Q: What does r²SCAN+rVV10 give for AlBi2YSr4O12 (P-1)?
A: The G-modulus is 73 GPa and the tensile modulus is 186 GPa.

Task: estimate the r2SCAN result for BaSrMgMoO6 (F-43m).
Answer: G-modulus 86 GPa and tensile modulus 214 GPa

Q: What does r2SCAN give for WCoNi2 (I4/mmm)?
A: The G-modulus is 106 GPa and the tensile modulus is 280 GPa.

Q: What does r2SCAN give for Ti5Ag4 (P3m1)?
A: The G-modulus is 34 GPa and the tensile modulus is 91 GPa.

Task: estimate the r2SCAN result for Cr6FeMn5N12 (Cmmm).
Answer: G-modulus 166 GPa and tensile modulus 408 GPa

Task: estimate the r2SCAN result for Mg10V2O13 (P-1).
Answer: G-modulus 123 GPa and tensile modulus 295 GPa

Q: What does r²SCAN+rVV10 give for GeI2 (P6_3/m)?
A: The G-modulus is 2 GPa and the tensile modulus is 7 GPa.

Q: What does r2SCAN give for Zr6CO (R32)?
A: The G-modulus is 60 GPa and the tensile modulus is 155 GPa.

Q: What does PBEsol give for Rh4VTiMg2 (Fd-3m)?
A: The G-modulus is 58 GPa and the tensile modulus is 157 GPa.

Q: What does r2SCAN give for ZnCoFe6 (P4/mmm)?
A: The G-modulus is 62 GPa and the tensile modulus is 166 GPa.

Task: estimate the r²SCAN+U result for V3CdMg4F16 (Imm2).
Answer: G-modulus 36 GPa and tensile modulus 96 GPa

Task: estimate the r2SCAN result for Ba3C12O2 (P-3m1).
Answer: G-modulus 60 GPa and tensile modulus 147 GPa

Task: estimate the r²SCAN+U result for Ba4Mn3HfP8O32 (C2/m).
Answer: G-modulus 47 GPa and tensile modulus 116 GPa

Q: What does r2SCAN give for TaCa2N3 (C2/c)?
A: The G-modulus is 45 GPa and the tensile modulus is 114 GPa.

Task: estimate the r2SCAN result for TiHfCN (R3m).
Answer: G-modulus 195 GPa and tensile modulus 470 GPa

Task: estimate the r2SCAN result for CaCoPt4AuSn (Pmmn).
Answer: G-modulus 24 GPa and tensile modulus 68 GPa

Q: What does r2SCAN give for GeSi7O16 (P3_121)?
A: The G-modulus is 41 GPa and the tensile modulus is 92 GPa.

Task: estimate the r2SCAN result for In3TlGe4O14 (R-3m).
Answer: G-modulus 91 GPa and tensile modulus 241 GPa

Q: What does r2SCAN give for Bi3Pd (R-3m)?
A: The G-modulus is 7 GPa and the tensile modulus is 19 GPa.

Q: What does r²SCAN+U give for Mo3O8 (P21/m)?
A: The G-modulus is 47 GPa and the tensile modulus is 123 GPa.

Task: estimate the r2SCAN result for Ac3AlO6 (Cmc21).
Answer: G-modulus 43 GPa and tensile modulus 114 GPa

Task: estimate the r²SCAN+rVV10 result for Rb15GaBF4Br9Cl6 (R3m).
Answer: G-modulus 7 GPa and tensile modulus 19 GPa

Task: estimate the r2SCAN result for Zn44Ni35Ca (P-1).
Answer: G-modulus 51 GPa and tensile modulus 135 GPa

Q: What does r2SCAN give for InCdRh (Fddd)?
A: The G-modulus is 31 GPa and the tensile modulus is 84 GPa.

Task: estimate the r2SCAN result for PtMnB (Cmcm).
Answer: G-modulus 85 GPa and tensile modulus 221 GPa

Measurements on SrSO4 (celestite, Pnma) find a shear modulus of 21.4 GPa (isotropic polycrystalline average).
Q: What does r2SCAN give for SrSO4 (P2_1/c)?
A: The G-modulus is 33 GPa and the tensile modulus is 86 GPa.

Task: estimate the r2SCAN result for Au9MgK2 (Pmm2).
Answer: G-modulus 26 GPa and tensile modulus 71 GPa

Q: What does r2SCAN give for AlI3O9 (P6_3)?
A: The G-modulus is 24 GPa and the tensile modulus is 61 GPa.

Task: estimate the r2SCAN result for Pd2NiZr (P6_3/mmc).
Answer: G-modulus 72 GPa and tensile modulus 190 GPa

Q: What does r2SCAN give for YZrN2 (P4/nmm)?
A: The G-modulus is 150 GPa and the tensile modulus is 362 GPa.

Measurements on GaNdO3 (Pnma) find a shear modulus of 92.4 GPa (77 K, ultrasonic elastic constants).
Q: What does r2SCAN give for orthorhombic perovskite GaNdO3?
A: The G-modulus is 90 GPa and the tensile modulus is 232 GPa.

Task: estimate the PBEsol result for PtW (P2/m).
Answer: G-modulus 108 GPa and tensile modulus 289 GPa